First-principles data

formula & space group & case & experimental value & theory & result \\
\hline
WReS2Se2 & P3m1 & - & - & r2SCAN+D3(BJ) & a-axis lattice constant 3.245 Å; cell length c 12.55 Å; crystallographic density D_x 8.590 g/cm^3; mean nearest-neighbor separation 2.438 Å \\
Al2In2PAs3 & P3m1, #156 & - & - & r2SCAN & a-axis lattice constant 4.114 Å; cell length c 13.60 Å; crystallographic density D_x 4.495 g/cm^3; mean nearest-neighbor separation 2.490 Å \\
C18H10Cl2O2S2 & P-1, #2 & external pressure of 2 GPa & C18H10Cl2O2S2 (P-1): a = 3.861, b = 8.825, c = 11.232 Å (single crystal, 130 K, single-crystal X-ray diffraction, on the paper's own axes) & HSE06+D3 & a-axis lattice constant 3.698 Å; lattice parameter b 8.556 Å; cell length c 11.00 Å; crystallographic density D_x 1.887 g/cm^3; mean nearest-neighbor separation 1.262 Å; shortest O–neighbor distance in the first coordination shell 1.224 Å \\
C4H12Br6O4Ta2 & P-1, #2 & external pressure of 1 GPa & C4H12Br6O4Ta2 (P-1): a = 6.51, b = 7.174, c = 9.206 Å (100 K, X-ray diffraction, on the paper's own axes) & r2SCAN+D3(BJ) & a-axis lattice constant 6.288 Å; lattice parameter b 7.089 Å; cell length c 9.095 Å; crystallographic density D_x 4.179 g/cm^3; mean nearest-neighbor separation 1.492 Å; shortest O–neighbor distance in the first coordination shell 1.404 Å \\
Sn3Ge7Si6 & R3m, #160 & - & - & r2SCAN & a-axis lattice constant 4.071 Å; cell length c 79.82 Å; crystallographic density D_x 4.493 g/cm^3; mean nearest-neighbor separation 2.455 Å \\
ZnAt2 & I-42d, #122 & - & - & HSE06 & a-axis lattice constant 6.710 Å; cell length c 11.70 Å; crystallographic density D_x 6.122 g/cm^3; mean nearest-neighbor separation 2.731 Å \\
Pb5SnS6 & P2/m & - & - & r2SCAN & a-axis lattice constant 7.287 Å; lattice parameter b 4.207 Å; cell length c 10.30 Å; crystallographic density D_x 7.083 g/cm^3; mean nearest-neighbor separation 2.959 Å; ∠(a, c) of the conventional cell 90.01 degrees \\
C22H18B2 & P21/c & at 2 GPa & - & HSE06+D3 & a-axis lattice constant 3.765 Å; lattice parameter b 9.934 Å; cell length c 18.50 Å; crystallographic density D_x 1.459 g/cm^3; mean nearest-neighbor separation 1.165 Å; shortest H–neighbor distance in the first coordination shell 1.080 Å \\